Computed values

A free-standing 2D crystal of MoSeTe (#186) (3-layer slab) was studied in DFT-PBE, where its theoretical bandgap energy equals 0.2 eV. β-cristobalite SiO2 (I-42d) was studied in PBE0@PBE, where its theoretical bandgap energy equals 8.3 eV. When SiO2 (phase not stated) is measured, the band gap is 9.0 eV (indirect). Within DFT (LDA), a free-standing 2D crystal of orthorhombic GeS (3-layer slab) is found to have a theoretical bandgap energy of 1.4 eV. Experimentally, GeS (Pnma) has a band gap of 1.6 eV (nanostructure, 60 layers, absorption edge). Within rev-vdW-DF2, a free-standing 2D crystal of Ge<sub>2</sub>NBr (#31) (thickness 1 layer) is found to have a theoretical bandgap energy of 1.1 eV. Within hybrid DFT (HSE06), a free-standing 2D crystal of ZrSnS<sub>4</sub> (#10) (thickness 1 layer) is found to have a theoretical bandgap energy of 1.1 eV. Within DFT-PBEsol, the (100) surface of HgGeSe2 (Pmn21) (3.9 Å film) (remark: doubtful) is found to have a theoretical bandgap energy of 0.2 eV. Within DFT-PBE, NiAs-type LaI is found to have a theoretical bandgap energy of 0.0 eV. Within DFT-PBE, the (100) surface of In3Ga2 (I4/mmm) (6.9 Å film) is found to have a theoretical bandgap energy of 0.0 eV. Within PW91, In<sub>4</sub>PSb<sub>2</sub>As (#6) is found to have a theoretical bandgap energy of 0.0 eV. Within HSE06@PBE, SnS(110) (#62) (7.5 Å thick film) is found to have a theoretical bandgap energy of 1.6 eV. Experiment gives bulk SnS (Pnma) a band gap of 1.09 eV. Within HSE06+D3(BJ)-ATM, InSc<sub>3</sub>O<sub>6</sub> (#146) is found to have a theoretical bandgap energy of 5.7 eV. KBiS<sub>2</sub>(110) (#123) (14.8 Å thick film) was studied in DFT-PBEsol, where its theoretical bandgap energy equals 0.0 eV. Measurements on KBiS2 (R-3m) find an optical gap of 1.55 eV (at room temperature, by diffuse reflectance, on a powder).